CB4Cl6O [R3m], at 1 GPa by r2SCAN+D4 => V/N 19.8 Å^3/atom; vs expt.: CB4Cl6O (R3m) at ambient pressure: volume 22.69 Å³/atom (292 K, diffraction)
CaYLi<sub>2</sub>Sn<sub>2</sub> [P-3m1] by r2SCAN => V/N 24.4 Å^3/atom
hcp Ni [P6<sub>3</sub>/mmc], uniaxial strain ε = -1.5% along [0001] by PET-OMat-S (machine-learned potential) => V/N 10.7 Å^3/atom; vs expt.: unstrained Ni (Fm-3m): volume 10.94 Å³/atom (293 K, diffraction)
YGe<sub>2</sub> [I4<sub>1</sub>/amd] by PBEsol => V/N 21.1 Å^3/atom
Sb<sub>6</sub>SeS<sub>5</sub> [P1], 1 GPa by rev-vdW-DF2 => V/N 26.0 Å^3/atom
La<sub>2</sub>Zr<sub>2</sub>O<sub>7</sub> [Fd-3m], -1.2% (111) biaxial strain by PBEsol => V/N 13.9 Å^3/atom; vs expt.: unstrained La2Zr2O7 (Fd-3m): volume 14.35 Å³/atom (diffraction)
Hg<sub>3</sub>Zn<sub>2</sub>S<sub>5</sub> [R3m] by HSE06 => V/N 23.5 Å^3/atom
MoSi<sub>7</sub>C<sub>8</sub> [P3m1] by PET-OMat-S (machine-learned potential) => V/N 10.8 Å^3/atom
Na<sub>2</sub>Cd<sub>2</sub>GeSn [P-6m2] by PBEsol+SOC => V/N 22.9 Å^3/atom
RuPt<sub>4</sub>NiAl<sub>4</sub> [Amm2] by PBEsol => V/N 14.5 Å^3/atom
La<sub>4</sub>AsS<sub>7</sub> [P-4m2] by PBEsol => V/N 22.0 Å^3/atom
TlSbF<sub>6</sub> [R-3m], relaxed from R-3m by PBEsol => V/N 16.7 Å^3/atom
Cs<sub>3</sub>RbOBr<sub>2</sub> [Immm] by MACE-MPA-0 (machine-learned potential) => V/N 42.4 Å^3/atom
Ti<sub>4</sub>Ru<sub>3</sub>Cu [C2/m] by r2SCAN => V/N 14.4 Å^3/atom
Sc<sub>3</sub>InAlN<sub>5</sub> [R3m], 4 GPa by PBEsol => V/N 10.7 Å^3/atom
CrVZrN<sub>3</sub> [P3m1], +1.5% (0001) biaxial strain by PBEsol => V/N 9.7 Å^3/atom
FeCo<sub>2</sub>Ni [I-4m2], -1.6% (001) biaxial strain by LDA => V/N 10.1 Å^3/atom
CoCuAuNi<sub>2</sub> [P4mm], +1.6% (001) biaxial strain by PBEsol => V/N 12.0 Å^3/atom
YPd<sub>2</sub>Al [P6<sub>3</sub>/mmc] by MS-PBEl => V/N 18.8 Å^3/atom
Mg<sub>2</sub>SnSiN<sub>4</sub> [I-4], uniaxial strain ε = -2% along [001] by MACE-MPA-0 (machine-learned potential) => V/N 12.6 Å^3/atom
TaTiSi<sub>4</sub> [P2/c], -1.5% (100) biaxial strain by PBEsol => V/N 13.7 Å^3/atom
C<sub>16</sub>H<sub>11</sub>BrO [P1] by r2SCAN+D3(BJ) => V/N 10.2 Å^3/atom
Na<sub>2</sub>CuSbS<sub>4</sub> [Fmm2] by PBEsol (remark: doubtful: it relaxed to a cell whose proportions differ from the given one's by over 8%) => V/N 24.0 Å^3/atom
C<sub>3</sub>H<sub>5</sub>N<sub>3</sub>O<sub>8</sub> [Cmc2<sub>1</sub>], 8 GPa by r2SCAN+D4 => V/N 8.0 Å^3/atom; vs expt.: C3H5N3O8 (Cmc21) at ambient pressure: volume 10.48 Å³/atom (293 K, diffraction)